First-principles data

Compound & Space group & Case & lab value & Theory & Result \\
\hline
Cd1 Te1 & - & (001)-plane biaxial strain: +2.4% & Cd1 Te1 (F-43m): hole mobility 100 cm²/(V s) (300 K, undoped); unstrained Cd1 Te1 (F-43m): electron mobility 1000 cm²/(V s) (298 K) & PBEsol on HSE06 bands + SOC & electron mobility at 300 K (mean over directions) 1279 cm²/(V s); electron mobility at 300 K (in the strained plane, on average) 1273 cm²/(V s); electron mobility at 300 K (normal to the strained plane) 1292 cm²/(V s); hole mobility at 300 K (mean over directions) 145.7 cm²/(V s); hole mobility at 300 K (in the strained plane, on average) 118.4 cm²/(V s); hole mobility at 300 K (normal to the strained plane) 200.4 cm²/(V s) \\
ω-Zr & - & - & bulk modulus 104 GPa (ultrasonic interferometry at 6.9-10.9 GPa) & DFT (PBEsol) & bulk modulus 102 GPa \\
HfScN2 & P4/mmm & 1 + 1 superlattice & - & r2SCAN meta-GGA & density of states within about 0.4 eV of the Fermi level 0.204 states/eV per atom \\
Al1 Ru1 & #187 & - & Al1 Ru1 (Pm-3m): band gap 0 eV (metallic, no gap) & WC & theoretical band gap 0.00 eV \\
Ga & Cmce & +1.8% shear strain between [010] and [001] & - & DFT (PBEsol) & density of states within about 0.2 eV of the Fermi level 0.217 states/eV per atom; mean Fermi velocity 7.817 10⁵ m/s; Drude plasma energy (mean over directions) 6.175 eV; resistivity times mean free path, ρλ (mean over directions) 15.98 10⁻¹⁶ Ω m²; energy relative to the unstrained cell 0.806 meV/atom; shear stress 0.725 GPa \\
Mo1 N1 V1 & #109 & - & - & DFT (PBEsol) & volume 10.9 Å³/atom \\
Be1 H2 & #152 & - & - & PET-OMAD-S (machine-learned potential) & bulk modulus 29 GPa \\
Pt & Fm-3m & -0.8% uniaxial strain along [110] & unstrained Pt (Fm-3m): resistivity 10.6 μΩ cm (bulk) & r2SCAN meta-GGA & phonon-limited resistivity at 300 K 10.4 μΩ cm \\
rock-salt HfC & #225 & - & Poisson's ratio 0.18 (298 K), Debye temperature 549 K (calorimetric, per gram-atom of alloy, low-temperature heat capacity) & DFT (PBEsol) & highest zone-centre vibration of the computed cell 585.2 cm⁻¹; Poisson's ratio (Hill average) 0.202; longitudinal speed of sound in a polycrystal 6.268 km/s; transverse speed of sound in a polycrystal 3.830 km/s; elastic Debye temperature 546.9 K \\
α-AlF3 & - & - & band gap 11.0 eV (approximate value) & DFT-LDA & theoretical band gap 8.04 eV \\
Al1 Pt1 Ti2 & #156 & - & - & DFT (PBEsol) & elastic constant C13 96.98 GPa; elastic constant C33 304.7 GPa; elastic constant C44 71.32 GPa; Drude plasma energy (mean over directions) 3.583 eV; Drude plasma energy (in the basal plane) 4.191 eV; Drude plasma energy (along c) 1.843 eV \\
zinc-blende ZnS & #216 & - & volume 19.84 Å³/atom (diffraction) & DFT (PBEsol) & volume 19.2 Å³/atom \\
low quartz (SiO2) & - & (0001)-plane biaxial strain: -0.5% & unstrained SiO2 (P42/mnm): optical gap 8.75 eV (single crystal, 290 K, optical absorption threshold) & HSE06@PBE & theoretical smallest direct gap 7.991 eV \\
C3 Hf2 Ti1 & #164 & - & - & DFT (PBEsol) & formation energy -0.94 eV/atom \\
zinc-blende CdSe & F-43m & - & CdSe (P63mc): volume 28.05 Å³/atom (diffraction) & TPSS & volume 29.7 Å³/atom \\
cubic BP & - & (110)-plane biaxial strain: -0.75% & unstrained BP (zincblende, F-43m): electron mass 0.67 m_e (300 K) & DFT (PBE) & mean electron effective mass 0.33 m_e \\